{"compound": "Nb3W3Co6Ni", "space_group": "Cm", "method": "PBEsol", "N(E) within ~0.4 eV of E_F [states/eV per atom]": 1.127}
{"compound": "orthorhombic Pb3S2Se", "space_group": "Immm, no. 71", "method": "PBEsol", "a [angstrom]": 4.218, "b-axis lattice constant [angstrom]": 5.976, "length of lattice vector c [angstrom]": 12.66, "density [g/cm³]": 7.959, "mean nearest-neighbour (NN) spacing [angstrom]": 2.954}
{"compound": "tetragonal ZrOS", "method": "LDA", "directionally averaged hole effective mass (harmonic mean) [m₀]": 0.468}
{"compound": "tetragonal PbCdO2", "space_group": "P4mm, no. 99", "system": "at 3 GPa", "method": "GLLB-SC", "directionally averaged hole effective mass (harmonic mean) [m₀]": 0.533}
{"compound": "trigonal AlIn5N6", "space_group": "P31m, no. 157", "method": "PET-OMat-S+D3(BJ) (machine-learned potential)", "V/N [A^3/atom]": 14.7}
{"compound": "rhombohedral MoNbS4", "space_group": "R3m, no. 160", "system": "-0.8% uniaxial strain along [1-100]", "method": "PBE+D3(BJ)", "a [angstrom]": 3.210, "length of lattice vector c [angstrom]": 35.27, "density [g/cm³]": 4.993, "mean nearest-neighbour (NN) spacing [angstrom]": 2.424, "shortest S–neighbor distance in the first coordination shell [angstrom]": 2.406, "maximum first-shell S–neighbour separation r_max [angstrom]": 2.451}
{"compound": "In2Bi2As3Br3", "system": "freestanding sheet", "method": "rVV10", "theoretical band gap [eV]": 0.43}
{"compound": "In4NPAs2", "space_group": "Pm", "method": "PBE", "a [angstrom]": 6.750, "b-axis lattice constant [angstrom]": 4.116, "length of lattice vector c [angstrom]": 7.173, "density [g/cm³]": 5.451, "mean nearest-neighbour (NN) spacing [angstrom]": 2.416, "β (conventional cell) [°]": 90.39}
{"compound": "orthorhombic GeSi7", "space_group": "Amm2, no. 38", "system": "+1% uniaxial strain along [001]", "method": "PBEsol", "maximum first-shell Ge–neighbour separation r_max [angstrom]": 2.399, "average transverse strain [%]": -0.278}
{"compound": "Ga2AlNAs2", "space_group": "Imm2", "method": "MACE-MPA-0 (machine-learned potential)", "formation enthalpy [eV atom⁻¹]": -0.39}
{"compound": "rhombohedral GaIn3SbP3", "space_group": "R3m, no. 160", "method": "LDA", "remark": "doubtful: the gap is so narrow that the bands may be crossed or inverted", "theoretical band gap [eV]": 0.07}
{"compound": "orthorhombic Ga2NbScSb2", "space_group": "Amm2, no. 38", "system": "+1.6% biaxial strain in the (001) plane", "method": "PBEsol", "theoretical band gap [eV]": 0.00}
{"compound": "monoclinic CdSiO3", "space_group": "C2/m, no. 12", "system": "-3% biaxial strain in the (100) plane", "method": "PBE", "maximum first-shell Cd–neighbour separation r_max [angstrom]": 2.905, "strain component in the direction normal to (100) [%]": 12.44}
{"compound": "trigonal MoZrN2", "space_group": "P-3m1, no. 164", "method": "PBE", "a [angstrom]": 2.967, "length of lattice vector c [angstrom]": 5.831, "density [g/cm³]": 8.040, "mean nearest-neighbour (NN) spacing [angstrom]": 2.226}
{"compound": "tetragonal TiWO4", "space_group": "I-4m2, no. 119", "system": "+2% biaxial strain in the (001) plane", "method": "PET-MAD-S 1.6 (machine-learned potential)", "lowest ω_opt(Γ) (< 0 if imaginary) [cm^-1]": 103.4}
{"compound": "HfTa2ZrSi4", "space_group": "Pmm2", "method": "PBE", "N(E) within ~0.2 eV of E_F [states/eV per atom]": 0.455}
{"compound": "cubic InNiAuMn", "space_group": "P-43m, no. 215", "method": "PET-OMat-S (machine-learned potential)", "formation enthalpy [eV atom⁻¹]": -0.05}
{"compound": "monoclinic GaAl3O6", "space_group": "Cm, no. 8", "system": "-4.5% biaxial strain in the (010) plane, other dimensions held", "method": "PBEsol", "effective mass of electrons [m₀]": 0.37}
{"compound": "InGaAl2As2Sb2", "space_group": "C2", "method": "SevenNet-l3i5 (machine-learned potential)", "V/N [A^3/atom]": 28.2}
{"compound": "Al", "space_group": "Fm-3m", "system": "at 16 GPa", "method": "r²SCAN", "N(E) within ~0.2 eV of E_F [states/eV per atom]": 0.300, "average electron speed at the Fermi level [10⁵ m/s]": 16.05, "unscreened plasma energy averaged over polarisation directions [eV]": 12.57, "ρ × λ (directional average) [10⁻¹⁶ Ω m²]": 5.474, "experiment": "Al (Fm-3m) at ambient pressure: plasma energy = 14.98 eV, product of resistivity and mean free path = 7.6 10⁻¹⁶ Ω m² (single crystal, by Fuchs' model, residual resistivity against thickness)"}
{"compound": "orthorhombic CdNaSb", "space_group": "Pnma, no. 62", "system": "+1.6% biaxial strain in the (001) plane", "method": "PBEsol", "remark": "without LO-TO splitting", "highest Γ-point phonon frequency [cm^-1]": 153}
{"compound": "half-Heusler FeTaSb", "space_group": "F-43m, no. 216", "system": "-1% biaxial strain in the (001) plane", "method": "PBEsol", "remark": "doubtful", "effective mass of electrons [m₀]": 0.32}
{"compound": "fluorite ThO2", "system": "-1% biaxial strain in the (001) plane", "method": "PBEsol+D3(BJ)-ATM", "lowest ω_opt(Γ) (< 0 if imaginary) [cm^-1]": 301.9, "⟨ε_∞⟩": 4.928, "static refractive index n(0) averaged over directions": 2.220, "optical birefringence (extraordinary minus ordinary)": 0.019, "experiment": "unstrained ThO2 (Fm-3m): electronic permittivity = 4.3 (square of refractive index above lattice frequencies); unstrained ThO2 (thorianite, fluorite type, Fm-3m): refractive index = 2.2 (at 589 nm, natural mineral, index varies)"}
{"compound": "TiCoPtAl", "space_group": "Pmmm", "method": "revPBE", "N(E) within ~0.2 eV of E_F [states/eV per atom]": 0.661, "average electron speed at the Fermi level [10⁵ m/s]": 3.153, "spin polarization around the Fermi energy [%]": 32.56, "maximum site-projected spin moment [Bohr magnetons]": 1.159}
{"compound": "Ga6AlAs6Sb", "space_group": "Cm", "method": "PBEsol", "V/N [A^3/atom]": 23.8}
{"compound": "trigonal ZnCdSSe", "space_group": "P3m1, no. 156", "system": "+2.25% shear strain between [0001] and [11-20]", "method": "HSE06@PBE", "theoretical smallest direct gap [eV]": 1.417, "experiment": "Cd0.5Zn0.5S0.5Se0.5 (wurtzite, P63mc): band gap = 2.43 eV (film, 300 K, optical transmission)"}
{"compound": "ZnY2Se4 spinel", "method": "PET-OMAD-S (machine-learned potential)", "V/N [A^3/atom]": 26.1}
{"compound": "rhombohedral Sb", "space_group": "R-3m, no. 166", "system": "-2% biaxial strain in the (0001) plane", "method": "PBEsol", "strain component in the direction normal to (0001) [%]": 2.275}
{"compound": "monoclinic Sn2Ag3Ni3", "space_group": "Pm, no. 6", "system": "+1.6% uniaxial strain along [100]", "method": "PET-OMat-S (machine-learned potential)", "V/N [A^3/atom]": 16.3}
{"compound": "monoclinic GeSi5N8", "space_group": "Pm, no. 6", "system": "-1% biaxial strain in the (001) plane", "method": "r²SCAN", "strain energy [meV/atom]": 3.149, "half-trace of the in-plane stress tensor (compression negative) [GPa]": -4.679}
{"compound": "cubic LiI", "space_group": "Fm-3m, no. 225", "method": "PBE+D3(BJ)", "ε(0)": 13.2, "experiment": "static permittivity = 16.85"}
{"compound": "K3TaNb2O9", "space_group": "Cmmm", "method": "PBEsol", "a [angstrom]": 5.639, "b-axis lattice constant [angstrom]": 16.92, "length of lattice vector c [angstrom]": 3.987, "density [g/cm³]": 5.483, "mean nearest-neighbour (NN) spacing [angstrom]": 2.157, "shortest Nb–neighbor distance in the first coordination shell [angstrom]": 1.992}